Simulation summary

PBEsol gives Fe incorporated on the Ti sublattice ($\mathrm{Fe_{Ti}}$) (site 2 of 2) in HfO$_{8}$Ti$_{2}$V (space group Pm) (1 in 4) (remark: doubtful: the moment doesn't fit the electron count, so bands are partly filled on this k-mesh) a total spin moment m$_{s}$ of the cell of 5.839 μ_B and a largest single-site spin moment (m$_{max}$) of 3.855 μ_B.

PBEsol predicts that a (11-20) film of CsKBr2 (about 7 Å thick, with Rb for the outermost Cs) has a mean NN distance of 3.205 angstrom, a vertical distance between the top and bottom atoms of 4.452 angstrom and a distance from a substituent to the closest unsubstituted atom of the slab of 3.290 angstrom.

LDA gives 2H-tungsten disulfide a volume per atom of 17 Å^3/atom. When it is measured, the volume is 17.68 Å³/atom (diffraction).

PBEsol gives P incorporated on the O sublattice ($\mathrm{P_{O}}$) (site 5 of 6) in K$_{2}$NbO$_{6}$Ta (space group Pm) (16.7% P) (remark: doubtful: the moment doesn't fit the electron count, so bands are partly filled on this k-mesh) a total spin moment m$_{s}$ of the cell of 0.667 μ_B and a largest single-site spin moment (m$_{max}$) of 0.244 μ_B.